Calculated properties

Calculations on Al₂YLaO₆ [R32, rhombohedral] with PBEsol yield a volume of 10.5 Å³/atom.
With PBE+D3(BJ), we obtain for AlB3As4 [C2/m] a volume of 15.3 Å³/atom.
Experiment gives LiZnAs (F-43m) a band gap of 1.51 eV (300 K, optical absorption edge). With vdW-DF-C09, we obtain for half-Heusler LiZnAs [F-43m] a calculated band gap of 0.59 eV.
Measurements on Ta (P-421m) find a volume of 18.44 Å³/atom (295 K, diffraction). With PBE, we obtain for beta-Ta [P42/mnm] a volume of 18.7 Å³/atom.
Calculations on LiAgSe [F-43m] with MACE-MPA-0 (machine-learned potential) yield a volume of 20.8 Å³/atom.
Measurements on LuNaS2 (R-3m) find a volume of 21.69 Å³/atom (300 K, diffraction). Calculations on LuNaS₂ [R3̄m, rhombohedral] with r2SCAN yield a volume of 21.6 Å³/atom.
With r2SCAN, we obtain for Ta₂O₅ [Pmmn, orthorhombic] (in the V₂O₅ lattice) (remark: doubtful) a mean electron effective mass of 1.08 m_e.
Calculations on matlockite PbFCl with PBEsol yield a static dielectric constant of 38.9.
Experimentally, Ga2Te5 (I4/m) has a smallest direct gap of 1.36 eV (film, optical absorption corrected for scattering). With r2SCAN, we obtain for Ga2Te5 [I4/m] a calculated band gap of 1.33 eV.
With PBEsol+D3(BJ), we obtain for TlSbO₂ [P4mm, tetragonal] a volume of 17.1 Å³/atom.
With GFN1-xTB (tight binding), we obtain for Chevrel-phase Mo₆LiSe₈ (+2% uniaxial deformation along [11̄00]) a density of states within about 0.4 eV of the Fermi level of 0.678 states/eV per atom.
Calculations on ErSb [Fm3̄m, cubic] (in the ErAs lattice) with PBEsol yield a mean distance to the nearest neighbour of 2.864 Å and a mean distance from the Sb site to its 6 nearest neighbours of 2.864 Å.